| crystal | symmetry | system | theory | remark | result | observed |
|---|---|---|---|---|---|---|
| Ca2SnGeSe4 | P2/m | neutral Sn vacancy, 32-atom cell, from the pure elements | HSE06 | doubtful: it includes the strain energy of another functional's geometry | formation energy 1.36 eV | - |
| MnAgZn | P4/nmm | (110) facet, 5.9 Å thick film | LDA | doubtful: it includes the strain energy of another functional's geometry | surface energy 1.85 J/m² | - |
| CuSnBiTe3 | P2_1/m | - | PBEsol | - | volume 29.4 Å³ per atom | - |
| AuCu3 | Pmmm | - | MS0 | - | density of states within about 0.2 eV of the Fermi level 0.297 states/eV per atom; mean Fermi velocity 9.353 10⁵ m/s | - |
| A15 Mo3Ir | - | Cu(Ir) defect, site fraction 1/8 | r2SCAN+SOC | - | density of states within about 0.4 eV of the Fermi level 0.973 states/eV per atom | - |
| SnPo | F-43m | (110) facet, 7.6 Å thick film | r2SCAN | - | electron affinity 4.01 eV | - |
| CaAg2Zn2 | I4/mmm | - | PBEsol | without LO-TO splitting | highest zone-center phonon frequency 204 cm⁻¹ | - |
| Ti3Ir2NiGa3 | P-62m | (10-10) surface, 18.4 Å film | PBEsol | - | work function 4.43 eV | - |
| BaNiRuGe2 | I-4m2 | (100) facet, 8.1 Å thick film | PBEsol | - | density of states within about 0.2 eV of the Fermi level 0.590 states/eV per atom | - |
| Cd3HgZnS5 | R3m | (11-20) facet, 4.1 Å thick film | PBEsol+D3 | doubtful: it includes the strain energy of another functional's geometry | surface energy 0.55 J/m² | - |
| Cs2ZrCl6 | Fm-3m | - | optB88-vdW | - | theoretical widest gap near the Fermi level 3.546 eV; theoretical gap between filled and empty levels 3.546 eV | Cs2ZrCl6 (Fm-3m): optical gap 4.77 eV (nanostructure, UV-visible absorption onset) |
| ordered Ga0.125Al0.875Sb | Cm | O(i)[0] defect, 32-site supercell | HSE06 | - | theoretical widest gap near the Fermi level 1.109 eV; theoretical gap between filled and empty levels 0.000 eV | - |
| InAl3AsSb3 | Cm | (010) facet, 10.8 Å thick film | HSEsol | - | ionization potential 5.29 eV | - |
| VW4CN4 | P3m1 | neutral N-on-C antisite, 40-atom cell, from the pure elements | PET-MAD-S 1.6 (machine-learned potential) | - | formation energy 0.17 eV | - |
| TiNbAlN | P-6m2 | (11-20) facet, 7.5 Å thick film | GAM | - | work function 3.41 eV | - |
| CuZn2P2O8 | P-1 | (001) facet, 12.3 Å thick film | HSE06 | - | ionization potential 8.68 eV | - |
| YMn2Si2 | I4/mmm | Mo(Mn) defect, site fraction 1/10 | HSE06 | - | density of states within about 0.4 eV of the Fermi level 0.300 states/eV per atom; spin polarisation near the Fermi level -2.14 %; net spin moment of the cell 34.82 μB; largest spin moment on one atom 4.075 μB | - |
| CsBr3 | Pnma | (010) surface, 16.4 Å film | HISS+SOC | - | electron affinity 3.48 eV | - |
| SrMg4Ag2 | P4_2/mnm | - | r2SCAN | - | volume 23.7 Å³ per atom | - |
| Mg4Pt2GaSi | P-6m2 | (11-20) facet, 10.8 Å thick film | r2SCAN+SOC | doubtful: it includes the strain energy of another functional's geometry | surface energy 1.22 J/m² | - |
| rock-salt indium mononitride | - | - | PBEsol | - | density of states within about 0.4 eV of the Fermi level 0.167 states/eV per atom | - |
| GaAl5As4Sb2 | P2 | Mg(Al) defect (site 1 of 3), site fraction 1/10 | HSE06 | - | theoretical widest gap near the Fermi level 1.074 eV; theoretical gap between filled and empty levels 0.000 eV | - |
| Ti3In | Fm-3m | (110) facet, 9.3 Å thick film | PBEsol+SOC | - | largest orbital moment on one atom, in size 0.013 μB | - |
| TiWB2 | Pmc21 | (010) surface, 13.4 Å film | HISS | doubtful: it includes the strain energy of another functional's geometry | surface energy 4.57 J/m² | - |
| Ra2AuO3 | Immm | - | r2SCAN | - | formation energy -1.90 eV per atom | - |
| U2BiN2 | I4/mmm | (101) facet, 3.7 Å thick film | PBEsol | - | density of states within about 0.2 eV of the Fermi level 2.369 states/eV per atom; spin polarisation near the Fermi level 95.38 %; largest spin moment on one atom 1.203 μB | - |
| Sc3CoIn | P6_3/mmc | Rh(Co) defect, site fraction 1/6 | LDA | - | density of states within about 0.4 eV of the Fermi level 0.884 states/eV per atom | - |
| Ba3In3Ga2 | P63/mmc | - | HISS | - | density of states within about 0.4 eV of the Fermi level 0.396 states/eV per atom | - |
| In6Sn | R-3 | - | HSE06 | doubtful: it includes the strain energy of another functional's geometry | formation energy 0.04 eV per atom | - |
| Y2Rh3Si | R-3m | - | PBEsol | - | density of states within about 0.4 eV of the Fermi level 0.507 states/eV per atom | - |
| LuAu3 | Pmmn | (100) facet, 9.8 Å thick film | HSE06 | doubtful: it includes the strain energy of another functional's geometry | surface energy 1.04 J/m² | - |
| PtAu3 | P4/mmm | (110) facet, 6.1 Å thick film | r2SCAN | - | surface energy 1.30 J/m² | - |